Simulation summary

| formula | space group | system | functional | remark | volume [Å³ per atom] | measured |
|---|---|---|---|---|---|---|
| Ga₂PC₂ | I4/mmm, #139 | - | MACE-MPA-0 (machine-learned potential) | doubtful: it relaxed to a cell whose proportions differ from the given one's by over 8% | 12.3 | - |
| L12 Ni₃Fe | - | - | r²SCAN | - | 10.8 | volume 11.14 Å³/atom (diffraction) |
| AuSn₈Sb | C222, #21 | - | PET-OMAD-S (machine-learned potential) | - | 26.6 | - |
| InCuO | Cmme, #67 | 15 GPa | GGA-PBEsol | - | 13.3 | - |
| B11 TiCu | - | 8 GPa | EAM (force field) | - | 13.9 | TiCu (P4/nmm) at ambient pressure: volume 14.22 Å³/atom (diffraction) |
| Pd₃GaBiS₂ | R3̄m, #166 | (101̄0) biaxial strain, ε = -1.5% | SevenNet-l3i5 (machine-learned potential) | - | 18.9 | - |
| LaTaO4 | P2/c | +0.5% uniaxial strain along [001] | r2SCAN+rVV10 | - | 13.7 | unstrained LaTaO4 (Cmc21): volume 13.70 Å³/atom (diffraction) |
| Au₂AsCl | R3m, #160 | - | GGA-PBEsol | - | 23.0 | - |
| CdHgZnTe3 | Imm2 | - | GGA-PBEsol | - | 32.2 | - |
| MgAl2O4 spinel | Fd-3m | - | GGA-PBEsol | - | 9.5 | volume 9.87 Å³/atom (diffraction) |
| marcasite-type FeSe2 | Pnnm | +2.4% uniaxial strain along [010] | GGA-PBE | doubtful | 16.9 | unstrained FeSe2 (Pnnm): volume 16.51 Å³/atom (148 K, diffraction) |
| ordered In₀.₅Ga₀.₂₅Al₀.₂₅Sb | Pmm2, #25 | (001) biaxial strain, ε = +2% | PBEsol+D3 | - | 32.1 | - |